r2SCAN gives TiPtGe in No. 129 a unit-cell parameter a of 4.406 Å, a length of lattice vector c of 5.719 Å, a density of 9.440 g/cm³, a mean nearest-neighbor separation of 2.605 Å, a shortest Ti–neighbor distance in the first coordination shell of 2.557 Å and a maximum first-shell bond length around titanium of 3.116 Å. r2SCAN gives Zn2TiO4 in P4322 a unit-cell parameter a of 6.011 Å, a length of lattice vector c of 8.396 Å, a density of 5.312 g/cm³ and a mean nearest-neighbor separation of 1.958 Å. Experimentally, it has a = 5.993, c = 8.427 Å (diffraction). Experimentally, Zn2TiO4 (spinel, Fd-3m) has a density of 5.32 g/cm³ (X-ray density). r2SCAN predicts that Sn4Cd2S3Se3 in No. 12 (at 6 GPa) has a unit-cell parameter a of 20.56 Å, a b-axis lattice constant of 4.024 Å, a length of lattice vector c of 6.979 Å, a density of 6.315 g/cm³, a mean nearest-neighbor separation of 2.792 Å and a ⟨d⟩ from the Cd site to its 6 NNs of 2.757 Å. PBEsol predicts that Fe2Sb3 in R-3c has a unit-cell parameter a of 6.360 Å, a length of lattice vector c of 16.04 Å, a density of 8.455 g/cm³, a mean nearest-neighbor separation of 2.499 Å, a shortest Fe–neighbor distance in the first coordination shell of 2.499 Å and a maximum first-shell bond length around iron of 2.572 Å. r²SCAN+D3(BJ) predicts that WTa2S4Se2 in No. 187 (-3% biaxial strain in the (0001) plane) has a unit-cell parameter a of 3.215 Å, a length of lattice vector c of 19.34 Å, a density of 7.978 g/cm³, a mean nearest-neighbor separation of 2.466 Å, a shortest Ta–neighbor distance in the first coordination shell of 2.440 Å and a maximum first-shell bond length around tantalum of 2.443 Å. PBEsol gives C15 NpIr2 a unit-cell parameter a of 7.450 Å, a density of 19.96 g/cm³ and a mean nearest-neighbor separation of 2.786 Å. Experimentally, it has a = 7.509 Å (diffraction). r2SCAN predicts that Cs2NbCl4I2 in I4/mmm has a unit-cell parameter a of 7.871 Å, a length of lattice vector c of 10.43 Å, a density of 3.878 g/cm³ and a mean nearest-neighbor separation of 2.820 Å. HSE06 gives AgNi2IO6 in No. 146 (+1% biaxial strain in the (0001) plane) (remark: not the ground state) a unit-cell parameter a of 5.313 Å, a length of lattice vector c of 14.42 Å, a density of 6.332 g/cm³, a mean nearest-neighbor separation of 1.961 Å, a shortest Ni–neighbor distance in the first coordination shell of 2.025 Å and a maximum first-shell bond length around nickel of 2.221 Å. r2SCAN predicts that W4Ge3Si5 in No. 8 (+1.2% biaxial strain in the (010) plane) has a unit-cell parameter a of 8.033 Å, a b-axis lattice constant of 4.586 Å, a length of lattice vector c of 9.328 Å, a density of 10.57 g/cm³, a mean nearest-neighbor separation of 2.627 Å and a shortest Si–neighbor distance in the first coordination shell of 2.612 Å. PBEsol predicts that CrFeIr2 in No. 47 has a unit-cell parameter a of 2.650 Å, a b-axis lattice constant of 3.608 Å, a length of lattice vector c of 5.312 Å, a density of 16.10 g/cm³, a mean nearest-neighbor separation of 2.602 Å and a shortest Cr–neighbor distance in the first coordination shell of 2.601 Å. HSE06 gives cubic K3AlF6 (started as Fm-3m) a unit-cell parameter a of 8.621 Å, a density of 2.678 g/cm³, a mean nearest-neighbor separation of 2.132 Å and a minimum distance from Al to any other atom of 1.813 Å. r2SCAN gives Sn3SiC in Ima2 (at 1 GPa) a unit-cell parameter a of 2.936 Å, a b-axis lattice constant of 5.675 Å, a length of lattice vector c of 24.41 Å, a density of 6.471 g/cm³, a mean nearest-neighbor separation of 2.325 Å and a shortest C–neighbor distance in the first coordination shell of 1.672 Å. r2SCAN gives Nb3Co8Pt in P3m1 (at 3 GPa) a unit-cell parameter a of 4.731 Å, a length of lattice vector c of 7.767 Å, a density of 10.42 g/cm³, a mean nearest-neighbor separation of 2.474 Å, a shortest Pt–neighbor distance in the first coordination shell of 2.750 Å and a maximum first-shell bond length around platinum of 2.874 Å. r2SCAN predicts that K3Mg2F7 in No. 139 (-1% biaxial strain in the (001) plane) has a unit-cell parameter a of 3.920 Å, a length of lattice vector c of 21.16 Å, a density of 3.052 g/cm³, a mean nearest-neighbor separation of 2.150 Å, a shortest K–neighbor distance in the first coordination shell of 2.633 Å and a maximum first-shell bond length around potassium of 2.797 Å. HSE06 gives Pb4SnSTe4 in No. 139 (-1.6% uniaxial strain along [001]) a unit-cell parameter a of 4.539 Å, a length of lattice vector c of 31.34 Å, a density of 7.663 g/cm³, a mean nearest-neighbor separation of 3.065 Å, a shortest Sn–neighbor distance in the first coordination shell of 3.078 Å and a maximum first-shell bond length around tin of 3.210 Å. HSE06 predicts that InAl3Sb2As2 in No. 160 (-0.75% biaxial strain in the (0001) plane) has a unit-cell parameter a of 4.215 Å, a length of lattice vector c of 42.13 Å, a density of 4.527 g/cm³, a mean nearest-neighbor separation of 2.557 Å, a shortest Al–neighbor distance in the first coordination shell of 2.466 Å and a maximum first-shell bond length around aluminum of 2.666 Å. rVV10 predicts that Mo2SSe3 in No. 25 has a unit-cell parameter a of 3.320 Å, a b-axis lattice constant of 12.98 Å, a length of lattice vector c of 5.748 Å, a density of 6.179 g/cm³ and a mean nearest-neighbor separation of 2.523 Å. PBEsol gives Mg2GdAg in I4/mmm a unit-cell parameter a of 4.933 Å, a length of lattice vector c of 7.019 Å, a density of 6.099 g/cm³ and a mean nearest-neighbor separation of 3.027 Å. HSE06 predicts that Li2HgGeS2Se2 in No. 42 has a unit-cell parameter a of 7.954 Å, a b-axis lattice constant of 8.125 Å, a length of lattice vector c of 11.36 Å, a density of 4.609 g/cm³, a mean nearest-neighbor separation of 2.357 Å and a shortest S–neighbor distance in the first coordination shell of 2.231 Å. r2SCAN predicts that Zr3N2 in No. 167 has a unit-cell parameter a of 5.649 Å, a length of lattice vector c of 15.72 Å, a density of 6.921 g/cm³ and a mean nearest-neighbor separation of 2.268 Å. HSE06 gives Mg2HfZrN4 in No. 10 (+2% biaxial strain in the (001) plane) a unit-cell parameter a of 5.544 Å, a b-axis lattice constant of 3.257 Å, a length of lattice vector c of 5.512 Å, a density of 6.662 g/cm³, a mean nearest-neighbor separation of 2.239 Å and a shortest Zr–neighbor distance in the first coordination shell of 2.221 Å. r2SCAN predicts that HgAsSb in P3m1 (+1% biaxial strain in the (0001) plane) has a unit-cell parameter a of 4.087 Å, a length of lattice vector c of 5.668 Å, a density of 8.046 g/cm³, a mean nearest-neighbor separation of 2.875 Å, a shortest Hg–neighbor distance in the first coordination shell of 3.122 Å and a maximum first-shell bond length around mercury of 3.232 Å. r2SCAN gives Rh3AgCu2Al2 in Pmmm (-0.8% uniaxial strain along [010]) a unit-cell parameter a of 4.153 Å, a b-axis lattice constant of 4.220 Å, a length of lattice vector c of 6.082 Å, a density of 9.310 g/cm³, a mean nearest-neighbor separation of 2.555 Å and a shortest Rh–neighbor distance in the first coordination shell of 2.523 Å. r2SCAN gives LiBaOH in No. 129 a unit-cell parameter a of 3.894 Å, a length of lattice vector c of 7.663 Å, a density of 4.610 g/cm³ and a mean nearest-neighbor separation of 2.114 Å. PBEsol predicts that HfZrO4 in No. 115 (+1.2% biaxial strain in the (001) plane) has a unit-cell parameter a of 3.612 Å, a length of lattice vector c of 5.130 Å, a density of 8.280 g/cm³, a mean nearest-neighbor separation of 2.078 Å, a shortest Zr–neighbor distance in the first coordination shell of 2.084 Å and a maximum first-shell bond length around zirconium of 2.084 Å. r2SCAN gives Ge6Se5Te in C2/m (+3% uniaxial strain along [100]) a unit-cell parameter a of 13.70 Å. r2SCAN predicts that ZnTe in No. 62 has a unit-cell parameter a of 8.933 Å, a b-axis lattice constant of 4.275 Å, a length of lattice vector c of 6.479 Å, a density of 5.180 g/cm³, a mean nearest-neighbor separation of 2.597 Å and a shortest Te–neighbor distance in the first coordination shell of 2.597 Å. As measured, ZnTe (zincblende, F-43m) has a density of 5.7 g/cm³. r2SCAN gives ZrSiC2 in No. 156 (+1.5% biaxial strain in the (0001) plane) a unit-cell parameter a of 3.406 Å, a length of lattice vector c of 27.14 Å, a density of 4.366 g/cm³, a mean nearest-neighbor separation of 1.971 Å, a shortest Si–neighbor distance in the first coordination shell of 1.838 Å and a maximum first-shell bond length around silicon of 2.044 Å. PBEsol gives AlB2-type CrB2 a unit-cell parameter a of 2.956 Å, a density of 5.511 g/cm³ and a mean nearest-neighbor separation of 1.888 Å. When it is measured, a = 2.969 Å (hexagonal) and the density is 5.2 g/cm³ (ceramic, bulk density). r2SCAN gives orthorhombic CsPbBr3 a unit-cell parameter a of 9.851 Å, a b-axis lattice constant of 4.610 Å, a length of lattice vector c of 16.94 Å, a density of 5.006 g/cm³, a mean nearest-neighbor separation of 3.117 Å and a shortest Pb–neighbor distance in the first coordination shell of 2.867 Å. Experimentally, it has a = 5.874 Å (perovskite, on the paper's own axes) and a density of 4.86 g/cm³ (orthorhombic). r2SCAN gives Zr3NiLiCuAl3 in No. 190 a unit-cell parameter a of 6.537 Å, a length of lattice vector c of 8.051 Å, a density of 5.393 g/cm³, a mean nearest-neighbor separation of 2.568 Å, a shortest Cu–neighbor distance in the first coordination shell of 2.520 Å and a maximum first-shell bond length around copper of 2.830 Å. HSE06+D3 predicts that BiN2F5 in No. 71 (-1.5% biaxial strain in the (100) plane) has a unit-cell parameter a of 4.276 Å, a b-axis lattice constant of 7.518 Å, a length of lattice vector c of 8.889 Å, a density of 3.858 g/cm³, a mean nearest-neighbor separation of 1.765 Å and a shortest Bi–neighbor distance in the first coordination shell of 1.956 Å.